First-principles data

orthorhombic MoN (Amm2), Mo-site W (W_Mo), under -3% of biaxial strain in the (10-10) plane, 1 in 16 / GGA-PBEsol / substitutional energy: 0.41 eV
RbLaF4 (R-3m), (11-20) surface, 8.3 Å film / DFT-LDA / surface formation energy: 0.50 J m⁻²
triclinic Fe2BaP2O8 (P-1), (100) surface plane, 12.1 Å film / GGA-PBE / total magnetic moment per atom: 0.62 Bohr magnetons per atom
beta-Ge3N4, (0001) surface plane, 6.2 Å film / GGA-PBEsol / surface formation energy: 2.09 J m⁻²
rhombohedral ReIrLi2O6 (R-3), (11-20) surface plane, 5.1 Å film / DFT-LDA / computed Eg (direct): 0.353 eV
monoclinic GeSiO4 (C2), O-site N (N_O) (site 2 of 5), 6.25% N / PBE+D3(BJ) / cell spin magnetic moment: 1 μB / maximum site-projected spin moment: 0.527 μB
cubic LiNa3Cl4 (Pm-3m) / BLYP / computed Eg: 5.44 eV
keatite (SiO2) (P43212) / GGA-PBEsol / computed Eg: 5.70 eV [observed: SiO2 (phase not stated): band gap = 9.0 eV (300 K)]
trigonal Pt2TeS3 (P-3m1) / rVV10 / density of states within about 0.4 eV of the Fermi energy: 0.225 states/eV per atom
tetragonal SnGeO4 (I41md), (110) surface plane, 9.4 Å film / HSE / EA: 6.15 eV
rhombohedral Zn4CdSe5 (R3m), (11-20) surface plane, 8.2 Å film / GGA-PBE / EA: 4.05 eV
Al5P4As (R3m), neutral P-on-Al antisite (site 2 of 5), 70-atom cell, from the pure elements / r2SCAN+rVV10 (remark: doubtful: it includes the strain energy of another functional's geometry) / formation energy: 3.18 eV
Ge2N2O (Cmc21) / SevenNet-l3i5 (machine-learned potential) / heat of formation: -0.57 eV atom⁻¹
monoclinic PdCoTe4 (P2/m), neutral vacant Pd site (Va_Pd), 24-atom cell / r²SCAN / density of states within about 0.4 eV of the Fermi energy: 0.453 states/eV per atom
delafossite AlAgO2 (R-3m), neutral vacant Ag site (Va_Ag), 28-atom cell / PBEsol+D3(BJ) / cell spin magnetic moment: 0.998 μB / maximum site-projected spin moment: 0.094 μB
Ag3AuHg4Te4I4 (Pm) / GGA-PBEsol (remark: doubtful: the cell and its end members may not have kept one structure) / mixing energy relative to AgHgTeI and AuHgTeI in the Pmma structure: -2.731 meV atom⁻¹
InAlBr4 (P-1) / rev-vdW-DF2 / computed Eg: 2.06 eV
wurtzite BP (P63mc) / TPSS / computed Eg (direct): 2.849 eV [observed: BP (F-43m): smallest direct gap = 4.25 eV (film, photo- and electroreflectance)]
tetragonal TiZrHfN3 (I4mm), neutral vacant Zr site (Va_Zr), 30-atom cell, from the pure elements / PET-MAD-S 1.6 (machine-learned potential) / formation energy: 2.77 eV
monoclinic MoSeTe (Cm) / r2SCAN+rVV10 / lattice parameter a: 28.16 Å / lattice parameter b: 3.424 Å / length of lattice vector c: 5.925 Å
monoclinic Ga2Al2NAs3 (C2) / SevenNet-0 (machine-learned potential) / mixing energy relative to Ga4NAs3 and Al4NAs3 in the I-42m structure: -11.22 meV atom⁻¹
monoclinic InAlSc2N4 (Cm), (010) surface plane, 6.3 Å film / GGA-PBEsol / average nearest-neighbor distance: 1.998 Å / distance between the top and bottom atomic planes of the slab: 5.082 Å / shortest interatomic distance d_min: 1.884 Å
InAlGa3N5 (P2/m) / GGA-PBEsol / average nearest-neighbor distance around Al (CN = 6): 2.096 Å / average nearest-neighbor distance around Ga (CN = 6): 2.118 Å
cubic InN (F-43m), (110) surface plane, 7.1 Å film / GGA-PBEsol / computed Eg: 0.63 eV [observed: bulk InN (zincblende, F-43m): band gap = 0.61 eV (direct)]